Simulation summary

Calculations on AlB2-type ZrB2 with DFT-PBE yield a volume per atom of 10.3 Å³ per atom. When it is measured, the volume is 10.18 Å³/atom (diffraction).

Calculations on InB3N4 (space group P-43m) with DFT-PBEsol (remark: doubtful) yield a m_h* (harmonic average over directions) of 1.043 m_0.